trigonal AuCuSn2 [P-3m1, trigonal] ([0001] axis strained uniaxially by -2.4%) was studied in PBEsol, where its near-Fermi-level density of states (DOS, window half-width ≈ 0.2 eV) equals 0.317 states/eV per atom, its mean Fermi velocity ⟨vF⟩ equals 11.49 10⁵ m/s, its E_strain equals 5.847 meV/atom and its σ_uniaxial (tensile > 0) equals -3.946 GPa. Within HSE06@PBE, monoclinic ordered Hf0.5Zr0.5O2 [Pc, monoclinic] is found to have a calculated bandgap of 5.91 eV. Within PBE+D3, β-LiAsSe2 is found to have a reciprocal of the direction-averaged inverse hole effective mass of 0.665 mₑ. Within PBE, rhombohedral CoFe [R-3m, rhombohedral] (remark: doubtful: it includes the strain energy of another functional's geometry) is found to have a formation energy per atom of 0.09 eV atom⁻¹. Within PBE, LaYCr2O6 [R3] (-1% uniaxial strain along [0001]) is found to have an average strain perpendicular to the loading direction of 0.458 %. Within PBE, tetragonal DyNi9In2 [P4/mbm, tetragonal] is found to have a unit-cell edge length a of 8.218 Å and a lattice constant c of 4.831 Å. When DyNi9In2 (P4/mbm) is measured, a = 8.2, c = 4.815 Å (YNi9In2 type). Within PBE, rhombohedral LaSbAl2O6 [R32, rhombohedral] (remark: doubtful: it includes the strain energy of another functional's geometry) is found to have a formation energy per atom of -2.64 eV atom⁻¹. Within PBE, tetragonal Sc4Cr6RuGe6 [I4mm, tetragonal] is found to have a mean atomic volume of 16.1 Å^3/atom. Within PBEsol, orthorhombic Li5PS4Cl2 [Amm2, orthorhombic] is found to have an electron band mass of 1.22 mₑ. LiAgCSe3 [Cc] was studied in LAK (remark: doubtful: it includes the strain energy of another functional's geometry), where its formation energy per atom equals -0.06 eV atom⁻¹. Within PBE+rVV10L, orthorhombic ordered Ba0.5Ca0.5ZrO3 [Cmmm, orthorhombic] is found to have a calculated direct gap Eg,dir of 3.305 eV. Within PBE+U, NaMnInF6 [P321] is found to have a maximum site-projected spin moment of 4.690 μ_B. Within MACE-MPA-0+D3(BJ) (machine-learned potential), orthorhombic HfTeO4 [Cmmm, orthorhombic] (remark: without LO-TO splitting) is found to have a maximum zone-center phonon frequency (no LO-TO splitting) of 659 cm⁻¹. Within PBE, orthorhombic Ba2OCl2 [Cmmm, orthorhombic] is found to have a total (electronic + ionic) dielectric constant of 13.0. Within PBE+D3(BJ), orthorhombic ordered W0.75Mo0.25Se2 [Pmm2, orthorhombic] ((010) plane strained biaxially by +1.5%) is found to have a reciprocal of the direction-averaged inverse hole effective mass of 0.784 mₑ, an E_strain of 5.899 meV/atom and a mean in-plane stress (negative in compression) of 3.276 GPa. YInO3 [R3c] was studied in PBEsol, where its compression modulus equals 150 GPa. monoclinic InGa5N6 [Cm, monoclinic] ((001) plane strained biaxially by -2%) was studied in GFN1-xTB (tight binding), where its E_strain equals 5.502 meV/atom and its mean in-plane stress (negative in compression) equals -3.316 GPa. Within PBEsol, tetragonal InAl2P3 [I-4m2, tetragonal] is found to have a calculated direct gap Eg,dir of 1.682 eV. Within PBE, orthorhombic Pt10In2CS [Pmmm, orthorhombic] (under an applied pressure of 6 GPa) is found to have a unit-cell edge length a of 4.069 Å, a b lattice parameter of 6.982 Å, a lattice constant c of 7.548 Å, a crystal density of 17.23 g/cc, an average nearest-neighbor distance of 2.477 Å and a distance from indium to the closest atom in its first coordination shell of 2.757 Å. Within PBEsol, monoclinic NiAgCu2 [P21/m, monoclinic] ((010) plane strained biaxially by -1%) is found to have a first-shell Ag bond distance (max.) of 2.688 Å and a (010) out-of-plane strain of 1.090 %. Within PBEsol, monoclinic ordered In0.25Ga0.25Al0.5P [Cm, monoclinic] is found to have a P-site bond length averaged over the 4 nearest neighbours of 2.410 Å. tetragonal zirconium germanate [I-4m2, tetragonal] (under an applied pressure of 4 GPa) was studied in r²SCAN, where its calculated bandgap equals 3.78 eV. Within r²SCAN, monoclinic In2Al4N3As3 [Cm, monoclinic] is found to have a crystal density of 4.790 g/cc, an average nearest-neighbor distance of 2.072 Å, a unit-cell edge length a of 12.07 Å, a b lattice parameter of 3.703 Å, a lattice constant c of 10.42 Å and an interaxial angle β in the conventional cell of 115.9 deg. cubic scandium nitride was studied in PBE, where its crystal density equals 4.246 g/cc, its average nearest-neighbor distance equals 2.259 Å, its unit-cell edge length a equals 4.518 Å and its shortest Sc–X distance (X any atom) equals 2.259 Å. When it is measured, the density is 4.21 g/cm³ (cubic, theoretical density) and a = 4.498 Å (powder X-ray diffraction). Within rev-vdW-DF2, orthorhombic ordered W0.5Mo0.5O3 [Pmc21, orthorhombic] ((001) plane strained biaxially by +0.5%) is found to have a first-shell O bond distance (max.) of 2.058 Å and a (001) out-of-plane strain of -0.784 %. Within WC, tetragonal HfWO4 [I-4m2, tetragonal] is found to have a near-Fermi-level density of states (DOS, window half-width ≈ 0.2 eV) of 0.394 states/eV per atom. Within GFN1-xTB (tight binding), cubic tungsten [Im-3m, cubic] ((001) plane strained biaxially by -3%) is found to have an E_strain of 41.39 meV/atom and a mean in-plane stress (negative in compression) of -12.86 GPa. Within PBEsol, D022-TiGa3 [I4/mmm] (+1.6% biaxial strain in the (100) plane) is found to have a lattice constant c of 8.810 Å, a crystal density of 6.880 g/cc, an average nearest-neighbor distance of 2.654 Å, a distance from gallium to the closest atom in its first coordination shell of 2.654 Å and a first-shell Ga bond distance (max.) of 2.912 Å. Experimentally, unstrained TiGa3 (D022, I4/mmm) has a = 3.789, c = 8.734 Å. tausonite (strontium titanate) ([111] axis strained uniaxially by +0.75%) was studied in WC, where its calculated direct gap Eg,dir equals 2.123 eV. Experiment gives unstrained SrTiO3 (perovskite, Pm-3m) a smallest direct gap of 3.75 eV (ellipsometry). orthorhombic tantalum disulfide [Pnnm, orthorhombic] was studied in PBEsol, where its near-Fermi-level density of states (DOS, window half-width ≈ 0.2 eV) equals 0.536 states/eV per atom. Ga2Al2SnO8 [C2/m] was studied in PBEsol (remark: doubtful), where its reciprocal of the direction-averaged inverse hole effective mass equals 3.307 mₑ. monoclinic LuInGa2O6 [Cm, monoclinic] was studied in SevenNet-l3i5 (machine-learned potential), where its formation energy per atom equals -2.15 eV atom⁻¹.